Computed values

- Ba2InTaO6 (Fm-3m): an estimate of Eu²⁺'s light (r2SCAN+U ΔSCF and a learned potential's force constants, scaled to measurement) estimated energy of Eu²⁺'s 5d-4f emission 3.15 eV
- YbCoGa5 (P4/mmm, no. 123): r2SCAN meta-GGA bulk modulus 93 GPa
- ZnP2O6 (C2, no. 5): r2SCAN meta-GGA volume 16.8 Å³/atom; vs measured: ZnP2O6 (C2/c): volume 11.31 Å³/atom (diffraction)
- TaRuPt (I4mm, no. 107): r2SCAN meta-GGA bulk modulus 249 GPa